Computed values

According to r²SCAN, a freestanding sheet of TaMoSeTe3 (+2% uniaxial strain in its plane, at right angles to a shortest lattice vector) has a resulting in-plane strain in the transverse direction of -0.289 %. At the PBEsol level, ordered Ge0.5Si0.5O2 in C2221 (+2% uniaxial strain along [001], other dimensions held) (remark: without LO-TO splitting) shows a highest Γ-point phonon frequency of 1100 cm^-1. At the PBEsol level, Bi2O2Te in I4/mmm shows a DOS within ~0.2 eV of E_F of 0.046 states/eV per atom, a shear modulus (VRH average) of 38.35 GPa, a VRH Young's modulus of 99.32 GPa, a c11 of 146.8 GPa, a c12 of 74.69 GPa and a c13 of 50.08 GPa. At the PBE level, Li2TaVO6 in R-3 shows a computed min. direct gap of 1.652 eV. At the HSEsol level, Sn4S7Se in Pm shows a computed min. direct gap of 1.514 eV. At the PBEsol level, Zn6STe5 in P-4m2 shows a volume per atom of 26.3 A^3/atom. According to r²SCAN, orthorhombic tridymite (SiO2) in C2221 has a computed min. direct gap of 6.103 eV. As measured, SiO2 (P42/mnm) has an optical gap of 8.75 eV (single crystal, 290 K, optical absorption threshold). At the PBE+D3(BJ) level, Zr2S3Se in P3m1 (remark: doubtful) shows a total (electronic + ionic) dielectric constant of 42.4. According to PBE, HfGeSi2O8 in I-4m2 (remark: doubtful: it includes the strain energy of another functional's geometry) has a ΔH_f of -2.43 eV atom⁻¹. According to r²SCAN, ThZn4C4 in I4/m (on the lattice of ThAl4C4) has a mean nearest-neighbour (NN) spacing of 2.094 Å and an average Zn-site bond length (4 nearest neighbors) of 2.073 Å. At the EAM (force field) level, NiAg in Pm-3m shows a ΔE (vs. P4/mmm phase) of 25.08 meV/atom. According to PBE0@PBE, 2H-SiC in P63mc has a computed min. direct gap of 5.731 eV. When SiC (3C, F-43m) is measured, the smallest direct gap is 6.0 eV (298 K). At the r²SCAN level, LaBiV2O7 in Imma shows a net spin moment of 0.09 μB per atom. According to r²SCAN, NiAs-type NbS (+3% biaxial strain in the (0001) plane, other dimensions held) (remark: without LO-TO splitting) has a highest Γ-point phonon frequency of 342 cm^-1. At the LDA level, TiWCo4 in F-43m shows a DOS within ~0.2 eV of E_F of 1.788 states/eV per atom and a largest local magnetic moment (spin contribution) of 0.000 μB. At the PBE+D3(BJ)-ATM level, ordered In0.25Ga0.25Al0.5N in P-6m2 (at 8 GPa) shows an electron effective mass of 0.19 mₑ. At the PBEsol level, FeCo4 in C2/m (+3% uniaxial strain along [100], other dimensions held) shows a mean nearest-neighbour (NN) spacing of 2.440 Å, a minimum distance from Fe to its nearest neighbors of 2.468 Å and a longest center-to-vertex distance in the Fe coordination polyhedron of 2.536 Å. At the GFN1-xTB (tight binding) level, CuPt-ordered Ga0.5Al0.5As shows a volume per atom of 22.8 A^3/atom. At the PBEsol level, TlScS2 in P63/mmc shows a bulk elastic modulus of 57 GPa. According to PBE, a freestanding sheet of SnS (remark: without LO-TO splitting) has a highest Γ-point phonon frequency of 291 cm^-1. At the PBEsol level, ScBa2Cu3O7 in Pmmm (at 8 GPa) shows a volume per atom of 12.0 A^3/atom. At the r²SCAN level, MnPt5Ni6 in P4/mmm (-1% biaxial strain in the (001) plane) shows a (001) out-of-plane strain of 1.465 %. According to PBE, NdFeSn4 in I4/mcm has a volume per atom of 24.9 A^3/atom. According to PBE, WMoSiN in Pmm2 (+2% uniaxial strain along [010]) has a volume per atom of 13.1 A^3/atom. At the PET-OMAD-S (machine-learned potential) level, BiNiO3 in R3c (+0.5% biaxial strain in the (0001) plane) shows a volume per atom of 11.2 A^3/atom. At the r²SCAN level, SrSnSe3 in Pnma shows a computed min. direct gap of 0.578 eV. At the WC level, HfOS in P213 shows a volume per atom of 15.1 A^3/atom. According to PBEsol, ordered PbZr0.5Ti0.5O3 in I4/m has a m_h* (harmonic average over directions) of 0.658 mₑ. According to vdW-DF-cx, ordered Ga0.5Al0.5N in Cm has a m_h* (harmonic average over directions) of 0.566 mₑ. According to PBE, TaVO4 in Cmmm (on the lattice of TaWO4) has a DOS within ~0.2 eV of E_F of 0.525 states/eV per atom and a spin polarization P close to the Fermi level of 77.98 %. At the PBEsol level, TiSn3S8 in R-3m shows a m_h* (harmonic average over directions) of 0.958 mₑ. According to PBE, WMoRhCo in Pmmm (at 7.5 GPa) has a lattice parameter a of 3.811 Å, a unit-cell edge length b of 3.786 Å, a lattice parameter c of 3.777 Å, a density ρ of 13.45 g/cm3, a mean nearest-neighbour (NN) spacing of 2.674 Å and an average W-site bond length (12 nearest neighbors) of 2.681 Å.